NaCu11Nb4Te16 [I-42m, No. 121] was studied in HSEsol, where its volume equals 27.0 Å³ per atom. CoCd3In8Sn4As16 [I-4m2] was studied in r²SCAN+rVV10, where its volume equals 27.5 Å³ per atom. Within r²SCAN+rVV10, Ti2ZnN [P63/mmc, No. 194] is found to have a volume of 12.9 Å³ per atom. ErNi6Ge4 [P-6m2, No. 187] was studied in r²SCAN, where its volume equals 13.3 Å³ per atom. Ca(SH)Br [P63mc] (no spin) was studied in r²SCAN+rVV10, where its volume equals 24.3 Å³ per atom. Mn3Al2Si3O12 [Ia-3d, No. 230] was studied in r²SCAN+U, where its volume equals 9.8 Å³ per atom. Experimentally, Mn3Al2Si3O12 (Ia-3d) has a volume of 9.78 Å³/atom (205 K, diffraction). ordered Rb0.5K0.5Ag [Cmcm, No. 63] was studied in r²SCAN+rVV10, where its volume equals 43.2 Å³ per atom. K2Cu4S3 [C2/m, No. 12] was studied in r²SCAN, where its volume equals 18.8 Å³ per atom. Ti4BN2 [Cmcm] was studied in r²SCAN, where its volume equals 11.1 Å³ per atom. Within r²SCAN, MnFeSi [Pnma] is found to have a volume of 12.2 Å³ per atom. NiCuAl [Cmcm, No. 63] was studied in r²SCAN, where its volume equals 11.7 Å³ per atom. Ba3ZnO4 [R-3c, No. 167] was studied in r²SCAN, where its volume equals 18.6 Å³ per atom. Li7Mg6 [R-3m, No. 166] was studied in r²SCAN, where its volume equals 20.2 Å³ per atom. Within r²SCAN, AgZn2Al [R-3m, No. 166] is found to have a volume of 15.5 Å³ per atom. Within GGA-PBEsol, La4As3 [I-43d, No. 220] is found to have a volume of 26.8 Å³ per atom. Within r²SCAN, CaMn2Ge2 [I4/mmm, No. 139] is found to have a volume of 18.9 Å³ per atom. In experiments on it, the volume is 18.92 Å³/atom (diffraction).